First-principles data

1. tetragonal SSe (P4/mmm): PBE+D3(BJ) (remark: doubtful: it includes the strain energy of another functional's geometry) enthalpy of mixing ΔH_mix with respect to pure Cmmm sulfur and Cmmm selenium 6.863 meV per atom
2. monoclinic intermetallic AlW2Mo3 (Pm): DFT (LDA) N(E) within ~0.4 eV of EF 0.560 states/eV per atom
3. (111) cubic intermetallic Nb3Sn surface (Pm-3m), 7.2 Å film: DFT-PBE specific surface energy 1.68 J m-2
4. orthorhombic lanthanum yttrium zirconium oxide (LaYZr2O7) (Imma): PW91 (remark: doubtful: it includes the strain energy of another functional's geometry) formation energy from the elements -3.61 eV/atom
5. Mg3ZnO4 (P4/mmm), (110) surface, 8.5 Å film: SevenNet-l3i5 (machine-learned potential) specific surface energy 0.77 J m-2
6. monoclinic BMgNaO3 (C2/c), lead substitutional on sodium (PbNa), 1 in 6: DFT-r2SCAN substitution energy E_sub 4.17 eV
7. (001) alpha-cristobalite O2Si surface (P41212), 10.6 Å film: DFT (LDA) calculated direct gap Eg,dir 4.556 eV [observed: bulk O2Si (P42/mnm): optical gap 8.75 eV (single crystal, 290 K, optical absorption threshold)]
8. trigonal indium gallium arsenide (In2GaAs3) (P3m1), (11-20) slab, 8.4 Å film: PBE+D3(BJ) calculated band gap 1.00 eV